| formula | space group | system | observed | theory | remark | result |
|---|---|---|---|---|---|---|
| NbWO4 | P21/c | at 4 GPa | - | PW91 | - | computed E_g 0.00 eV |
| GeSi14C | P3m1 | - | - | GGA-PBEsol | - | volume 18.9 Å³/atom |
| NaCu3O2 | R-3m | - | - | GGA-PBEsol | doubtful | mean electronic dielectric constant ε_∞ 5.983; directionally averaged long-wavelength refractive index 2.446 |
| Cr3GaP | P-421m | - | - | GGA-PBEsol | - | E_form 0.10 eV/atom |
| antifluorite distrontium silicide | - | - | - | r²SCAN | - | computed direct band gap 0.543 eV |
| Sn4S3Se | - | sheet, +2.25% biaxial strain in its plane | - | GGA-PBEsol | doubtful | IP 4.49 eV |
| HfZr2TiO8 | C222 | -3% uniaxial strain along [100], other dimensions held | - | r²SCAN | - | effective mass of electrons 0.90 m_0 |
| FeRu | R-3m | - | - | AM05 | not the ground state | mean density of states in a window of roughly ±0.2 eV centred on E_F 1.360 states/eV per atom; average Fermi velocity 3.758 10⁵ m/s; electron spin polarization in an energy window around E_F -3.83 %; max. atomic spin moment m_s 1.514 Bohr magnetons; relative energy E_rel (reference: P4/nmm structure) 58.73 meV per atom |
| WMo3S8 | Imm2 | +1% biaxial strain in the (010) plane, other dimensions held | - | PET-OMat-S+D3(BJ) (machine-learned potential) | - | ΔE vs. the undeformed cell 3.037 meV per atom; average in-plane stress (σ_xx + σ_yy)/2 (tensile > 0) 2.677 GPa |
| LiZrNbAg | Pmm2 | +2% biaxial strain in the (100) plane | - | GGA-PBE | - | computed E_g 0.00 eV |
| Ga5Al3N8 | Cm | +0.75% uniaxial strain along [001] | - | GGA-PBEsol | - | harmonic mean of the directional hole effective masses 0.548 m_0; ΔE vs. the undeformed cell 0.546 meV per atom; uniaxial tensile stress (negative in compression) 2.231 GPa |
| GeSb2Se4 | R-3m | +3.38% shear strain between [11-20] and [0001] | - | LDA | doubtful | mean density of states in a window of roughly ±0.2 eV centred on E_F 0.310 states/eV per atom |
| Fe3Co | Cmmm | +1.6% uniaxial strain along [100] | - | GGA-PBEsol | - | volume 11.0 Å³/atom |
| ScTaO4 (scandium tantalate) | I-4m2 | - | - | GGA-PBE | - | frequency of the lowest Γ-point optical mode (negative values denote imaginary frequencies) 88.38 cm-1 |
| beta-silicon nitride | P63/m | -1.5% uniaxial strain along [0001] | unstrained Si3N4 (cubic spinel, Fd-3m): band gap 4.8 eV (powder, soft X-ray absorption and emission spectroscopy) | HSE | - | computed direct band gap 6.189 eV |
| CoVAsO6 | Cc | - | - | SevenNet-l3i5 (machine-learned potential) | - | shear modulus (VRH average) 25.22 GPa; Young's modulus (Voigt–Reuss–Hill average) 65.02 GPa |
| Al2SiO5 | C2/c | - | Al2SiO5 (Pnma): band gap 9.1 eV (single crystal, XPS valence edge plus core-level electron energy loss onset) | SCAN | - | computed E_g 6.83 eV |
| LiCu3 | I4/mmm | -1.5% biaxial strain in the (110) plane | - | GGA-PBEsol | - | mean density of states in a window of roughly ±0.2 eV centred on E_F 0.305 states/eV per atom; average Fermi velocity 8.865 10⁵ m/s |
| TiSiO4 (titanium orthosilicate) | Cmmm | - | - | rigid-ion Morse (force field) | - | bulk modulus B 268 GPa |
| PbFe2TiO6 | R3 | +1% biaxial strain in the (0001) plane | - | GGA-PBEsol | - | net spin moment 0.00 μB/atom |
| 21R-silicon carbide | - | +1.6% biaxial strain in the (0001) plane, other dimensions held | unstrained SiC (phase not stated): electron mass 0.6 m_e | GGA-PBE | - | effective mass of electrons 0.44 m_0 |
| KBiHf2O6 | Pmm2 | -1.5% uniaxial strain along [100] | - | GGA-PBEsol | - | computed direct band gap 3.507 eV |
| ZrTi2TaSi4 | Pmmm | at 16 GPa | - | PET-OMat-S (machine-learned potential) | - | volume 14.4 Å³/atom |
| PbHgS2 | P3m1 | - | - | rev-vdW-DF2 | - | mass per unit volume 6.422 g/cm3; avg. NN distance r_NN 2.641 angstrom; unit-cell parameter a 4.230 angstrom; unit-cell parameter c 7.877 angstrom; mean distance d_avg of the 4 nearest atoms from the Hg site 2.586 angstrom |